DFT results

Task: estimate the PBE result for the (10-10) surface plane of melonite (nickel ditelluride) (13.3 Å thick film).
Answer: avg. NN distance rNN 2.545 Å, film thickness measured between the outermost atomic centers 12.01 Å and shortest interatomic distance 2.524 Å

Task: estimate the PBE result for In6Ga4P6Sb3As (space group Pm).
Answer: atomic volume 27.3 Å³/atom

Q: What does PBE give for Sr4H4BrCl3 (space group I4mm)?
A: The conduction-band effective mass is 0.57 m_0.

Task: estimate the SCAN result for a neutral W monovacancy in tungstia (space group P4/nmm) (32 atoms per supercell).
Answer: total spin moment per cell 6 μ_B and largest local spin magnetic moment μ_spin 1.315 μ_B

Q: What does revPBE give for the (11-20) surface of Tl3AsSe3 (space group R3m) (9.7 Å film)?
A: The CBM depth below vacuum is 3.23 eV.

Task: estimate the PBEsol result for a C dopant on a B site in Li3Zr2Ir3B (space group R3m) (1 out of 4).
Answer: ΔE_sub 0.90 eV

Task: estimate the rSCAN result for a HfSe(11-20) slab (space group P-6m2) (7.0 Å thick film).
Answer: ionization potential (IP) 3.67 eV

When AlH3 (Pnnm) is measured, the formation enthalpy is -7.1 kJ/mol (powder, DSC).
Q: What does PBE give for AlH3 (space group Pnnm) (remark: doubtful: it includes the strain energy of another functional's geometry)?
A: The ΔHf is 0.00 eV per atom.

Task: estimate the RPBE result for TiV2MoO8 (space group P-1).
Answer: near-Fermi-level density of states (DOS, window half-width ≈ 0.4 eV) 0.501 states/eV per atom, spin polarization near the Fermi level 58.95 % and largest local spin magnetic moment μ_spin 1.302 μ_B

Q: What does PBEsol give for RhCo (space group P63/mmc)?
A: The K0 is 228 GPa.

Task: estimate the r2SCAN+D3(BJ) result for a neutral Sb monovacancy (site 2 of 3) in ScSb3Se4Te2 (space group Cm) (relative to the pure elements, supercell of 30 atoms).
Answer: defect formation enthalpy ΔHf 1.89 eV

Task: estimate the LDA result for an As dopant on a C site in β-carborundum (1 out of 27) (remark: doubtful).
Answer: total spin moment per cell 0.002 μ_B and largest local spin magnetic moment μ_spin 0.000 μ_B

Task: estimate the LDA result for a CdZn2Te3(11-20) slab (space group P3m1) (4.3 Å thick film).
Answer: ionization potential (IP) 5.53 eV

Q: What does r2SCAN give for the (100) surface of YAgTe2 (space group P-421m) (13.8 Å film)?
A: The ionization potential (IP) is 5.59 eV.

Q: What does HSE06@PBE give for a (001) film of silicon(IV) oxide (approximately 7 Å thick)?
A: The ionization potential (IP) is 9.49 eV.

In the lab, bulk CdS (sphalerite, F-43m) shows a band gap of 2.42 eV (298 K).
Task: estimate the HSE06@PBE result for a zinc-blende cadmium monosulfide(110) slab (8.4 Å thick film).
Answer: theoretical smallest valence-to-conduction band gap at the same k-point 2.528 eV

Q: What does RPBE give for TaW (space group Cmmm)?
A: The near-Fermi-level density of states (DOS, window half-width ≈ 0.2 eV) is 0.763 states/eV per atom and the avg. Fermi velocity vF is 6.271 10⁵ m/s.

Q: What does PBE+D3(BJ) give for an As dopant on a Se site (site 4 of 4) in TiPt2S2Se4 (space group P3m1) (6.25% As doping)?
A: The near-Fermi-level density of states (DOS, window half-width ≈ 0.4 eV) is 0.364 states/eV per atom.

Q: What does PET-MAD-S 1.6 (machine-learned potential) give for Cu2Al3 (space group C2/m)?
A: The ΔHf is -0.13 eV per atom.

Q: What does MACE-MPA-0 (machine-learned potential) give for CsKMnH6 (space group F-43m)?
A: The single-crystal elastic constant C11 is 36.57 GPa, the single-crystal elastic constant C12 is 20.19 GPa and the single-crystal elastic constant C44 is -19.26 GPa.

Q: What does RPBE give for a distrontium silicide(010) slab (space group Pnma) (10.2 Å thick film) (remark: doubtful: it includes the strain energy of another functional's geometry)?
A: The surface energy is 0.64 J/m2.

Q: What does PET-OMat-S (machine-learned potential) give for a PdNiSi2(100) slab (space group Pmn21) (10.2 Å thick film)?
A: The surface energy is 1.35 J/m2.

Q: What does SevenNet-l3i5 (machine-learned potential) give for a BaAu2PbO4(010) slab (space group C2/m) (3.8 Å thick film)?
A: The surface energy is 0.29 J/m2.

Q: What does PET-MAD-S 1.6 (machine-learned potential) give for Ge4TeSe3 (space group R3m)?
A: The single-crystal elastic constant C44 is 27.72 GPa, the νH is 0.241, the polycrystalline longitudinal sound velocity is 3.025 km s⁻¹, the S-wave velocity of the polycrystalline material is 1.766 km s⁻¹ and the elastic Debye temperature θD is 198.6 K.